## L10 FeNi (P4/mmm)
DFT (PBE) results
net magnetic moment: 1.63 μB per atom
experimental value: Fe0.5Ni0.5 (alloy, Fm-3m): saturation moment per atom = 1.56 μB (single crystal, 300 K, disordered, volume magnetization)

## zincblende indium phosphide (F-43m), (110) face, 12.5 Å film
HSE06@PBE results
ionization potential: 5.58 eV
experimental value: ionisation energy = 5.69 eV ((110) face, photoelectric threshold)

## ordered Ge0.5Si2.5N4 (I-4), neutral missing N atom (next to 1 Ge and 2 Si), 28-atom cell, from the pure elements
DFT (PBE) results
formation energy: 3.96 eV

## Al6GaP7 (Cm), neutral missing P atom (site 1 of 7), 42-atom cell
r2SCAN meta-GGA results
net spin moment of the cell: 1 μB
largest spin moment on one atom: 0.072 μB

## GeSi5 (Imm2), (100) face, 7.8 Å film, hydrogen-capped
DFT (PBE) results
calculated band gap: 1.24 eV

## α-quartz silica, (0001) face, 7.4 Å film
DFT-LDA results
electron affinity: 5.26 eV
experimental value: SiO2 (phase not stated): electron affinity = 0.9 eV

## CdZnS2 (P3m1), Ag substituting for Cd, 1 in 9
optB88-vdW results
remark: doubtful
net spin moment of the cell: 0.483 μB
largest spin moment on one atom: 0.087 μB

## ordered Zr0.5Ti0.5O2 (Pmn21)
SevenNet-0 (machine-learned potential) results
volume: 19.6 Å³ per atom

## zinc-blende GaAs (F-43m), (110) surface, 16.0 Å film
DFT (PBE) results
remark: doubtful: it includes the strain energy of another functional's geometry
surface energy: 0.60 J/m²
experimental value: surface energy = 0.87 J/m² ((110) face, fracture energy, fracture experiments)

## NiCoGeSi (P21/m)
PET-OMat-S (machine-learned potential) results
remark: without LO-TO splitting
highest zone-center phonon frequency: 385 cm⁻¹

## monoclinic hafnium oxide (P21/c), (010) face, 10.3 Å film
DFT (PBE) results
remark: doubtful: it includes the strain energy of another functional's geometry
surface energy: 2.62 J/m²

## WMoS3Te (P3m1), neutral S-on-Mo antisite, 24-atom cell
r2SCAN meta-GGA results
remark: doubtful: the moment doesn't fit the electron count, so bands are partly filled on this k-mesh
net spin moment of the cell: 0.713 μB
largest spin moment on one atom: 0.151 μB

## Al2CuCo (P4/mmm), (110) face, 12.2 Å film
DFT-LDA results
remark: doubtful: it includes the strain energy of another functional's geometry
surface energy: 2.09 J/m²

## zirconia, slab cut parallel to the (100) plane, about 9 Å thick, with Sn for the outermost Zr
DFT (PBE) results
calculated band gap: 0.64 eV

## RuZrSi2 (Pmc21), (010) face, 14.1 Å film
r2SCAN meta-GGA results
remark: doubtful: it includes the strain energy of another functional's geometry
surface energy: 2.62 J/m²

## alpha-platinum dioxide (P63mc), 2D sheet, 1 layer
PBE0@PBE results
calculated smallest direct gap: 4.464 eV

## Ge (P43212), (001) surface, 7.2 Å film, hydrogen-capped
DFT (PBEsol) results
remark: doubtful: it includes the strain energy of another functional's geometry
surface energy relative to the bulk and H2 molecules: 0.480 J/m²

## Sn2AgPd2 (P3m1), (11-20) face, 6.7 Å film
r2SCAN meta-GGA results
work function: 4.47 eV

## Ni2HfSi2 (I4/mmm), Si-site Ga, under -1.6% of biaxial strain in the (001) plane, 25% Ga
rSCAN results
density of states within about 0.4 eV of the Fermi level: 0.599 states/eV per atom

## wurtzite AlAs (P63mc), (10-10) surface, 3.5 Å film
HSE06@PBE results
electron affinity: 2.97 eV
experimental value: AlAs (F-43m): electron affinity = 3.5 eV (approximate value)

## ScY2Sb3 (Immm)
DFT (PBEsol) results
density of states within about 0.4 eV of the Fermi level: 0.186 states/eV per atom

## palladium silicide (Pnma), neutral missing Pd atom (4-fold site), 24-atom cell, Pd-rich
LAK results
remark: doubtful: it includes the strain energy of another functional's geometry
formation energy: 1.25 eV

## AuTh (Cmcm)
DFT (PBEsol) results
density of states within about 0.4 eV of the Fermi level: 0.983 states/eV per atom

## ZnCdP2S6 (C2), neutral missing P atom, 30-atom cell, from the pure elements
MACE-MPA-0+D3(BJ) (machine-learned potential) results
formation energy: 2.04 eV

## Al4GaPAs4 (R3m), neutral missing As atom (site 3 of 4), 40-atom cell, from the pure elements
DFT (PBE) results
remark: doubtful
formation energy: 3.77 eV

## Al5CuMoW (P4/mmm), neutral Mo on the Cu site, 32-atom cell
WC results
density of states within about 0.4 eV of the Fermi level: 0.360 states/eV per atom

## Ge2SbGaTe5 (P3m1), neutral missing Ge atom (site 2 of 2), 36-atom cell
rev-vdW-DF2 results
density of states within about 0.4 eV of the Fermi level: 0.383 states/eV per atom

## InAlSe3 (R3c)
DFT (PBEsol) results
lattice constant a: 6.643 Å
lattice constant c: 17.76 Å
density: 5.559 g/cm³
mean distance to the nearest neighbour: 2.560 Å
shortest distance between two atoms: 2.534 Å

## W2NbCN2 (Cm), Nb-site Ta, 16.7% Ta
DFT (PBEsol) results
remark: doubtful
density of states within about 0.4 eV of the Fermi level: 0.285 states/eV per atom

## Sn2Ag3Ni3 (P-4m2)
DFT (PBEsol) results
density of states within about 0.4 eV of the Fermi level: 0.549 states/eV per atom

## 2H-AgCoO2 (P63/mmc), (11-20) surface, 4.3 Å film
PET-MAD-S 1.6 (machine-learned potential) results
surface energy: 1.79 J/m²

## IrRuNa4O6 (C2)
DFT (PBE) results
formation energy: -1.28 eV per atom